Simulation summary

Within DFT (PBEsol), Co₄NiPtGa₆ [I4/mmm] is found to have a volume of 12.1 Å³ per atom.

Experiment gives unstrained MgTe (P63mc) a volume of 32.42 Å³/atom (diffraction). Within PET-OMat-S (machine-learned potential), B3 magnesium telluride (+1.6% isotropic strain within the (001) plane) is found to have a volume of 34.9 Å³ per atom.

Sc2InN3 [C2/c] was studied in PET-OMat-S+D3(BJ) (machine-learned potential), where its volume equals 11.7 Å³ per atom.

Within r2SCAN meta-GGA, W₂SnP [P4mm] is found to have a volume of 16.6 Å³ per atom.